| Formula | Symmetry | System | Functional | Remark | Result | experiment |
|---|---|---|---|---|---|---|
| ScAgTi2O6 | I-42m | - | r2SCAN | - | V/N 11 Å^3/atom | - |
| AlGa3N4 | Pm | -2.25% biaxial strain in the (001) plane | PBE+D3(BJ) | - | conduction-band effective mass 0.22 m₀ | - |
| AsBrZn2 | R3m | - | PBE | - | V/N 28 Å^3/atom | - |
| hexagonal B2V | - | -1% biaxial strain in the (0001) plane | PBE | - | V/N 8 Å^3/atom | unstrained B2V (P6/mmm): volume = 7.82 Å³/atom (diffraction) |
| beta-Cu2O7P2 | C2/m | - | PBE | - | density of electronic states g(E) within roughly 0.4 eV on either side of the Fermi level 0.151 states/eV per atom; spin polarization near EF -18.51 %; largest local magnetic moment (spin contribution) 0.634 μB | - |
| Ga6In2Se5Te3 | P3m1 | at 1 GPa | PBE+D3(BJ) | - | hole effective mass (harmonic mean over directions) 0.106 m₀ | - |
| As2BiCd3Sb | P-6m2 | - | r2SCAN | - | ρ 5.696 g/cm^3; mean NN distance 2.711 Å; lattice parameter a 4.944 Å; c 11.26 Å; average distance from the Sb site to its 5 nearest neighbors 2.907 Å | - |
| C2K2Pt | P-3m1 | - | PBEsol | doubtful: the differences between the cells may be largely numerical noise or rounding | conduction-band effective mass 0.24 m₀ | - |